First-principles data

## orthorhombic MgIn2GaSn2 in Ibam, orthorhombic
r2SCAN results
remark: doubtful
density of states within about 0.4 eV of the Fermi level: 0.342 states/eV per atom

## 4H-tin disulfide
rev-vdW-DF2 results
calculated band gap: 1.01 eV
experiment: band gap = 2.22 eV (4-layer polytype, optical absorption)

## rhombohedral MgIn2SiO6 in R-3, rhombohedral
r2SCAN+rVV10 results
volume: 10.1 Å³ per atom

## trigonal AlInSi2Te6 in P312, trigonal
MACE-MPA-0+D3(BJ) (machine-learned potential) results
remark: without LO-TO splitting
highest zone-center phonon frequency: 493 cm⁻¹